Simulation summary

As measured, K3Sb (Fm-3m) at ambient pressure has a volume of 38.29 Å³/atom (diffraction). According to PBE, cubic K3Sb (Fm-3m) (at 3 GPa) has a mean atomic volume of 33.4 A^3/atom.